Calculated properties

ScMnCo4 [F-43m] by r²SCAN+rVV10 -> volume 13 Å³ per atom
tetragonal intermetallic V₃Mn [P4/mmm, #123] by GGA-PBEsol -> volume 12 Å³ per atom
BaCaSi4 [I-4m2] by r2SCAN meta-GGA -> volume 23 Å³ per atom
RbGaBiH [P3m1] by MACE-MPA-0 (machine-learned potential) -> volume 28 Å³ per atom
cubic intermetallic BaSrCuAg [F4̄3m, #216] by HSE06 hybrid DFT -> volume 32 Å³ per atom
rhombohedral Bi by HSE06 hybrid DFT -> volume 36 Å³ per atom [observed: volume 35.39 Å³/atom (diffraction)]
cubic ZnCd₃Se₄ (zinc cadmium selenide) [P4̄3m, #215] by r2SCAN meta-GGA -> volume 27 Å³ per atom
trigonal GaAl₂PAs₂ [P3m1, #156], at 2 GPa by PBEsol+D3(BJ) -> volume 21 Å³ per atom